Within r2SCAN+D3(BJ)+SOC, Cs2LiRhCl6 [P-3m1] is found to have an average volume per atom of 26.3 A^3/atom.
Within HSE06, Pb2SnSTe2 [P3m1] is found to have an average volume per atom of 31.1 A^3/atom.
Within PET-OMat-S+D3(BJ) (machine-learned potential), trigonal HfSSe [P3m1, no. 156] is found to have an average volume per atom of 22.9 A^3/atom.
Within SOGGA, tetragonal AuScTe2 [I-42d, no. 122] is found to have an average volume per atom of 31.7 A^3/atom.
Within r2SCAN+SOC, orthorhombic Ba2BeAs2 [Cmc2_1, no. 36] is found to have an average volume per atom of 30.8 A^3/atom.
Within rSCAN, tetragonal MoGe [P4/nmm, no. 129] is found to have an average volume per atom of 15.1 A^3/atom.
Within WC, BaTa2F6 [P-31m] is found to have an average volume per atom of 14.8 A^3/atom.
orthorhombic BaCaBeSb2 [Cmc2_1, no. 36] was studied in N12, where its average volume per atom equals 28.8 A^3/atom.
TiNBr [R-3m] (-3% uniaxial strain along [11-20]) was studied in optB88-vdW, where its average volume per atom equals 16.3 A^3/atom. Measurements on unstrained TiNBr (Pmmn) find a volume of 18.26 Å³/atom (diffraction).
Within WC, tetragonal Ga2AlN3 [I-4m2, no. 119] (uniaxial [110] strain of -0.8%) is found to have an average volume per atom of 11.2 A^3/atom.
tetragonal Hf8AlPb3 [P422, no. 89] was studied in r2SCAN, where its average volume per atom equals 22.5 A^3/atom.
Within LDA, Heusler TiCo2Ga is found to have an average volume per atom of 11.5 A^3/atom. As measured, it has a volume of 12.50 Å³/atom (diffraction).
tetragonal LaIr2Zn2B [P4/mmm, no. 123] was studied in r2SCAN, where its average volume per atom equals 16.4 A^3/atom.
half-Heusler HfIrSb [F-43m, no. 216] was studied in LDA, where its average volume per atom equals 20.0 A^3/atom.
GaBAsSb [Cc] was studied in PET-OMAD-S (machine-learned potential), where its average volume per atom equals 19.9 A^3/atom.
Within rSCAN, orthorhombic Hf2MoSi6 [C222, no. 21] is found to have an average volume per atom of 15.1 A^3/atom.
cubic In4SbBi3 [P-43m, no. 215] was studied in HSE12s, where its average volume per atom equals 37.4 A^3/atom.
Within PET-MAD-S 1.6+D3(BJ) (machine-learned potential), monoclinic tin(IV) oxide [C2/m, no. 12] is found to have an average volume per atom of 14.0 A^3/atom. Experiment gives SnO2 (P42/mnm) a volume of 11.92 Å³/atom (diffraction).
monoclinic Sc4AsSb2Bi [P2/m, no. 10] (ε_biax = -3.6% in the (001) plane) was studied in PBEsol, where its average volume per atom equals 22.9 A^3/atom.
cubic caesium hexachlororuthenate(IV) [Fm-3m, no. 225] was studied in MACE-MPA-0 (machine-learned potential), where its average volume per atom equals 33.8 A^3/atom.
Within r2SCAN, rhombohedral LiCaRuGa3 [R3m, no. 160] (ε_biax = +1.5% in the (0001) plane) is found to have an average volume per atom of 17.9 A^3/atom.
tetragonal CuAgGa2Se4 [I-4, no. 82] was studied in MS1, where its average volume per atom equals 23.5 A^3/atom.
trigonal barium silicide (at 4 GPa) was studied in MS2, where its average volume per atom equals 23.7 A^3/atom. In the lab, BaSi2 (P-3m1) at ambient pressure shows a volume of 25.20 Å³/atom (diffraction).
Within LDA, tetragonal BaCu2S2 [I4_1/amd, no. 141] is found to have an average volume per atom of 23.2 A^3/atom. Experiment gives BaCu2S2 (Pnma) a volume of 19.51 Å³/atom (diffraction).